| Compound | Symmetry | Case | Method | Result | experiment |
|---|---|---|---|---|---|
| Hf12Re5Os4Ag5 | P4/mmm | - | r²SCAN | shear modulus 85 GPa; Young's modulus E 220 GPa | - |
| orthorhombic NaTaO3 | Pnma | - | HSE06 | mean atomic volume 12 A^3/atom | volume = 11.74 Å³/atom (diffraction) |
| triclinic Be2V2O7 | P-1, #2 | - | r²SCAN+rVV10 | magnetization M 0.0 μB per atom | - |
| Y8Rh3Pd21 | P4mm | interstitial B | r²SCAN | interstitial boron binding energy 2.79 eV; ΔV_rel(B_i) 6.4 Å^3; difference in total cell magnetic moment (with minus without one interstitial B atom) 0.00 Bohr magnetons | - |
| tuite (Ca3(PO4)2) | - | - | r²SCAN | magnetization M 0.0 μB per atom | - |
| tetragonal LiHoTe2 | I41/amd, #141 | - | r²SCAN | formation energy -1.5 eV atom⁻¹ | - |
| CsTa2Se4 | Pmm2 | - | r²SCAN | density 6.91 g/cm3; decomposition energy ΔE_d (compound minus competing phases) -6 meV atom⁻¹; cohesion energy 4.96 eV atom⁻¹; total DOS at the Fermi energy 0.36 per eV per atom | - |
| CsLi2TlTiO4 | Ima2 | - | r²SCAN+rVV10 | bulk elastic modulus 45 GPa | - |